r2SCAN meta-GGA gives the (20-1) face of monoclinic Er3CoSi3 (C2/m, No. 12) (Er-terminated, with Er2Si beneath) a work function of 2.65 eV.

r2SCAN with HSE06 band edges gives C on N's site in LiSi2N3 (Cmc21) (site 8b at 0.2 0.36 0.13, in the growth that favours it most) an E_f(q = +1, E_F = E_VBM) of 1.39 eV, an E_f(q = 0, E_F = E_VBM) of 1.83 eV and an E_f(q = -1, E_F = E_VBM) of 3.93 eV.

r2SCAN+rVV10 with HSE06 band edges predicts that substitutional cobalt on the magnesium site in tetragonal K2Mg2AsP (P4mm, No. 99) has a luminescence band width at 300 K for capture of a hole by the defect with charge -1 of 0.32 eV.

r2SCAN with HSE06 band edges gives Al vacancy in Ga7AlO12 (P-1) an unpaired-electron count n_unp at a net charge of -2 of 1 and an unpaired-electron count n_unp at a net charge of -3 of 0.00.

r2SCAN meta-GGA gives the (100) face of cubic Fe7Pt (Im-3m, No. 229) (Fe3Pt-terminated, with 4 Fe beneath) a work function of 4.19 eV.

r2SCAN meta-GGA gives an yttrium–scandium defect pair (Y_Zr–Sc_Hf) in monoclinic ordered Hf0.5Zr0.5O2 (Pc, No. 7) (chemically ordered alloy) (remark: the host may rearrange around Sc_Hf–Y_Zr(+1); the host may rearrange around Sc_Hf(+1)) an E_bind ((Sc_Hf-Y_Zr)^{+} from Sc_Hf^{+} + Y_Zr^{0}, positive means attraction) of 0.36 eV.

HSE06 hybrid DFT gives the (001) surface of Ru2SeS3 (P21) (ending in SeS over 2 Ru, from the bulk band edges) an ionization potential (IP) of 5.80 eV.

r2SCAN meta-GGA predicts that the (10-11) face of rhombohedral FeTi2(PO4)3 (R-3c, No. 167) (O-terminated, with O and O beneath and, on the other side, Ti-terminated, with O beneath) has an average surface formation energy of 1.17 J m-2 and an average of the principal surface stresses (mean of both faces, tension positive) of 1.1 N/m.

r2SCAN with HSE06 band edges gives the oxygen self-interstitial in orthorhombic Ca2ZrO4 (Pbam, No. 55) (remark: further charges may be stable) a zero-phonon line (ZPL) for electron capture at q = -1 of 3.20 eV, a d_FC (electron capture, initial charge state -1) of 1.51 eV, an average phonon energy ⟨ħω⟩ for electron trapping at a defect of charge -1 of 60 meV, a HR factor S, lower limit (e⁻ capture, charge state -1) of 25.1, a classical electron capture barrier for charge state -1 of 0.47 eV and a luminescence band maximum for radiative capture of an electron by the defect with charge -1 of 1.69 eV.

r2SCAN+rVV10 predicts that monoclinic PtVTe4 (C2/m, No. 12) has a magnitude of m_s(V) with SOC of 1.87 Bohr magnetons and a total spin magnetic moment with spin-orbit coupling of 1.78 μB per formula unit.

r2SCAN meta-GGA gives L10 FePd (P4/mmm) a net magnetization of 1.75 μB/atom. In the lab, FePd (alloy, Fm-3m) shows a saturation moment per atom of 1.685 μB (magnetic induction).

r2SCAN meta-GGA gives the (010) face of triclinic GeAs2O7 (P-1, No. 2) (terminated by a half layer of Ge, with O beneath, from the bulk band edges) an electron affinity χ of 5.56 eV.

HSE06 hybrid DFT gives substitutional titanium on the magnesium site in cubic ordered Mg0.125Zn0.875Se (F-43m, No. 216) (remark: further charges may be stable) a no-phonon line energy for hole trapping by the defect in charge state 0 of 1.49 eV, a lattice relaxation energy for hole capture by the 0 charge state of 0.30 eV, an average phonon energy ⟨ħω⟩ for hole trapping at a defect of charge 0 of 26 meV, a lower bound on the HR factor for hole capture at charge 0 of 11.4, a classical barrier ΔE_b for non-radiative hole capture in the 0 charge state of 1.21 eV and a PL peak position for radiative hole capture by the 0 charge state of 1.20 eV.

r2SCAN+rVV10 predicts that the (100) surface of CuHgInTe3 (Cm) (ending in CuTe over Te and, on the other side, ending in HgTe over In) has an average surface formation energy of 0.44 J m-2 and an average of the principal surface stresses (mean of both faces, tension positive) of 0.0 N/m.

r2SCAN with HSE06 band edges predicts that substitutional nitrogen on the silicon site in orthorhombic Ca3SiO (Imma, No. 74) has a charge-state transition level (+/0) referenced to the VBM of 0.46 eV and a charge-state transition level (+/0) under the CBM of 0.13 eV.

r2SCAN with HSE06 band edges predicts that the nitrogen self-interstitial in orthorhombic ZnSiN2 (Pna21, No. 33) (defect formation energy minimized over growth conditions) has a formation energy with the Fermi level at midgap of 5.99 eV.